r2SCAN+rVV10 run on zb-Al0.67Sc0.33N supercell with Mg substituted at 12.5% of the cation positions and 4.17% of the N positions emptied to compensate, zero pressure, one Al26Sc16Mg6N46 SQS (remark: not checked against measurements) finished: a-axis lattice parameter = 4.594 angstrom
r2SCAN meta-GGA run on polar orthorhombic (Pca21) Hf0.5Zr0.5O2 with Gd on 6.25% of the cation sites and compensating vacancies on 1.56% of the O sites, (001) film at 0% biaxial strain, one quasi-random Hf15Zr15Gd2O63 cell (remark: not checked against measurements) finished: a-axis lattice parameter = 5.284 angstrom, cell length b = 5.070 angstrom, unit-cell parameter c = 5.110 angstrom
r2SCAN+rVV10 run on zinc and niobium co-doped GaN, rocksalt phase, at 8.33% and 4.17% of the cation sites, respectively, zero pressure, one Ga42Zn4Nb2N48 SQS (remark: not checked against measurements) finished: a-axis lattice parameter = 4.236 angstrom
r2SCAN meta-GGA run on TaFeP (space group Pnma, orthorhombic), c > a > b finished: a-axis length = 6.081 angstrom, unit cell dimension b = 3.568 angstrom, c-axis length = 6.877 angstrom
r2SCAN meta-GGA run on Mg and Si co-doped wurtzite AlN (4.17% and 4.17% of cation sites, respectively), zero pressure, one Al44Mg2Si2N48 SQS (remark: not checked against measurements) finished: a-axis lattice parameter = 3.109 angstrom, unit-cell parameter c = 4.983 angstrom
r2SCAN meta-GGA run on polar orthorhombic (Pca21) HfO2 with V on 3.12% of the cation sites and N on 1.56% of the anion sites, zero pressure, one Hf31VO63N SQS (remark: not checked against measurements) finished: a-axis lattice parameter = 5.255 angstrom, cell length b = 5.021 angstrom, unit-cell parameter c = 5.055 angstrom
r2SCAN+rVV10 run on Zn and Ta co-doped wurtzite AlN (33.3% and 16.7% of cation sites, respectively), zero pressure, one Al24Zn16Ta8N48 SQS (remark: not checked against measurements) finished: a-axis lattice parameter = 3.227 angstrom, unit-cell parameter c = 5.056 angstrom
r2SCAN+rVV10 run on zinc-blende-type Al0.67Sc0.33N alloyed with Ge, with cation-site fractions of 12.5% Ge and 4.17% compensating vacancies, zero pressure, one Al24Sc16Ge6N48 SQS (remark: not checked against measurements) finished: a-axis lattice parameter = 4.550 angstrom
DFT (PBEsol) run on TiO2/ZrO2 superlattice (rutile phase, (100) stacking), 2 and 1 cation planes in turn, stress-free, space group Pnn2, the ideal rutile cell's axes (remark: not checked against measurements; the rutile cell can't hold a distortion that may lower it) finished: cell length a = 4.674 angstrom, unit-cell dimension b = 4.671 angstrom, c-axis length = 3.085 angstrom, cell volume per formula unit = 33.67 Å3
RPBE run on half-Heusler LiInSn finished: a-axis length = 6.875 angstrom; vs measured: a = 6.676 Å (powder, diffraction)
r2SCAN meta-GGA run on h-BN-like bulk Al0.75Sc0.25N (layers kept flat) with 2.08% cation-site Mg and 2.08% anion-site O substitution, zero pressure, one Al35Sc12MgN47O SQS (remark: not checked against measurements) finished: a-axis lattice parameter = 3.401 angstrom, unit-cell parameter c = 4.259 angstrom
r2SCAN+rVV10 run on Al0.75Sc0.25N in the sodium chloride structure with Zn occupying 4.17% of the cation positions and O occupying 4.17% of the anion positions, zero pressure, one Al34Sc12Zn2N46O2 SQS (remark: not checked against measurements) finished: a-axis lattice parameter = 4.181 angstrom
DFT-LDA run on planar-constrained hexagonal h-ZnO with 16.7% of the cations replaced by Mg, in-plane lattice fixed to that of wurtzite (0001) at -2% biaxial strain, one Zn40Mg8O48 special quasirandom structure (remark: not checked against measurements) finished: a-axis lattice parameter = 3.131 angstrom, unit-cell parameter c = 5.194 angstrom
RPBE run on MgIn (space group P4/mmm) finished: a-axis length = 3.321 angstrom, c-axis length = 4.442 angstrom; vs measured: a = 3.239, c = 4.392 Å (diffraction)
DFT-LDA run on perovskite modification of NaTaO3, (001) film at +3% biaxial strain, space group Cc, pseudocubic axes a ≤ b (remark: not checked against measurements) finished: cell length a = 3.962 angstrom, unit-cell dimension b = 3.962 angstrom, c-axis length = 3.809 angstrom, cell volume per formula unit = 59.80 Å3, mean metal–anion–metal bridging angle between octahedra = 159.6 °
DFT (PBEsol) run on Pca2₁ ZrO2 with Y on 6.25% and Ta on 6.25% of the cation sites, (001) film, -2% biaxial strain, one Zr28Y2Ta2O64 SQS (remark: not checked against measurements) finished: a-axis lattice parameter = 5.155 angstrom, cell length b = 4.957 angstrom, unit-cell parameter c = 5.151 angstrom
DFT-LDA run on polar orthorhombic (Pca21) HfO2 with Sr on 6.25% of the cation sites and compensating vacancies on 3.12% of the O sites, (001) film at 0% biaxial strain, one quasi-random Hf30Sr2O62 cell (remark: not checked against measurements) finished: a-axis lattice parameter = 5.206 angstrom, cell length b = 4.981 angstrom, unit-cell parameter c = 5.046 angstrom
r2SCAN meta-GGA run on cubic Laves phase ScNi2 finished: a-axis length = 6.848 angstrom; vs measured: a = 6.906 Å (diffraction)
DFT-LDA run on wurtzite GaN with Mg on 16.7% of the cation sites and Hf on 16.7% of the cation sites, stress-free, one quasi-random Ga32Mg8Hf8N48 cell (remark: not checked against measurements) finished: a-axis lattice parameter = 3.252 angstrom, unit-cell parameter c = 5.170 angstrom
DFT (PBEsol) run on perovskite modification of SrTiO3, (111) film at +2% biaxial strain, space group Cc, pseudocubic axes a ≤ b ≤ c (remark: not checked against measurements; functionals give different space groups) finished: cell length a = 3.928 angstrom, unit-cell dimension b = 3.932 angstrom, c-axis length = 3.933 angstrom, cell volume per formula unit = 60.72 Å3, mean metal–anion–metal bridging angle between octahedra = 170.0 °, largest absolute difference between a cell angle and 90° = 1.2 °
DFT (PBEsol) run on (110)-oriented rock-salt MgO/CaO superlattice, 2 and 2 cation planes in turn, stress-free, space group Pmmn, pseudocubic axes a ≤ b (remark: not checked against measurements) finished: cell length a = 4.476 angstrom, unit-cell dimension b = 4.476 angstrom, c-axis length = 4.580 angstrom, cell volume per formula unit = 22.94 Å3, largest absolute difference between a cell angle and 90° = 0.7 °
DFT (PBEsol) run on Mg2Rh (space group I4/mmm, tetragonal) finished: a-axis length = 3.1671 angstrom, c-axis length = 10.0475 angstrom
HSE06 hybrid DFT run on La,Ge-codoped polar orthorhombic (Pca2_1) ZrO2 with La on 6.25% and Ge on 3.12% of the cation sites and compensating vacancies on 1.56% of the O sites, zero pressure, one Zr29La2GeO63 SQS (remark: not checked against measurements; the polar phase is strongly distorted) finished: a-axis lattice parameter = 5.283 angstrom, cell length b = 5.101 angstrom, unit-cell parameter c = 5.131 angstrom
DFT (PBEsol) run on (Sc, Ta) co-doped anatase TiO2 (2 Sc_Ti + 2 Ta_Ti in 8 f.u.), most stable configuration found, cell and ions fully relaxed, P-1 symmetry, ideal anatase axes (a ≤ b) (remark: not checked against measurements) finished: cell length a = 3.847 angstrom, unit-cell dimension b = 3.849 angstrom, c-axis length = 9.885 angstrom, cell volume per formula unit = 36.59 Å3, largest absolute difference between a cell angle and 90° = 0.2 °
DFT-LDA run on rock salt-type GaN:Er (8.33% of cations), zero pressure, one Ga44Er4N48 SQS (remark: not checked against measurements) finished: a-axis lattice parameter = 4.246 angstrom
r2SCAN+rVV10 run on (In, V) co-doped rutile TiO2 with 1 In and 1 V on Ti sites in 8 formula units, space group P1, lowest-energy configuration sampled, fully relaxed at zero pressure, a ≤ b in the parent rutile frame (remark: not checked against measurements) finished: cell length a = 4.635 angstrom, unit-cell dimension b = 4.639 angstrom, c-axis length = 2.983 angstrom, cell volume per formula unit = 32.06 Å3, largest absolute difference between a cell angle and 90° = 0.4 °
r2SCAN+rVV10 run on polar orthorhombic (Pca21) Hf0.5Zr0.5O2 with N on 1.56% of the anion sites and F on 1.56% of the anion sites, zero pressure, one Hf16Zr16O62NF SQS (remark: not checked against measurements) finished: a-axis lattice parameter = 5.251 angstrom, cell length b = 5.044 angstrom, unit-cell parameter c = 5.071 angstrom
r2SCAN+rVV10 run on TiO2 in the rutile structure with Er on 2 of the Ti sites and 1 O site left vacant in 12 formula units, zero-stress geometry in Pm, lowest-energy atomic arrangement found, directions of the perfect rutile cell, taking a ≤ b (remark: not checked against measurements; the rutile cell can't hold a distortion that may lower it; its symmetry isn't settled) finished: cell length a = 4.676 angstrom, unit-cell dimension b = 4.676 angstrom, c-axis length = 3.072 angstrom, cell volume per formula unit = 33.51 Å3, largest absolute difference between a cell angle and 90° = 3.9 °
r2SCAN+rVV10 run on polar orthorhombic ZrO2 (No. 29) with Y on 6.25% of cation sites, filling adjacent cation planes perpendicular to the b axis one after another, and compensating vacancies on 1.56% of O sites, Zr30Y2O63 supercell, cell shape and volume relaxed to zero stress finished: a-axis lattice parameter = 5.283 angstrom, cell length b = 5.076 angstrom, unit-cell parameter c = 5.108 angstrom
DFT-LDA run on perovskite SrHfO3, (110) film at 0% biaxial strain, space group P-1, pseudocubic axes a ≤ b (remark: not checked against measurements) finished: cell length a = 4.030 angstrom, unit-cell dimension b = 4.042 angstrom, c-axis length = 4.037 angstrom, cell volume per formula unit = 65.75 Å3, mean metal–anion–metal bridging angle between octahedra = 155.6 °, largest absolute difference between a cell angle and 90° = 0.2 °
DFT (PBEsol) run on planar-constrained hexagonal h-Al0.75Sc0.25N with 2.08% of the cations replaced by Lu, zero pressure, one Al35Sc12LuN48 SQS (remark: not checked against measurements) finished: a-axis lattice parameter = 3.415 angstrom, unit-cell parameter c = 4.253 angstrom
DFT (PBEsol) run on Gd-doped zinc-blende Al0.75Sc0.25N (8.33% of cations replaced), zero pressure, one Al32Sc12Gd4N48 SQS (remark: not checked against measurements) finished: a-axis lattice parameter = 4.567 angstrom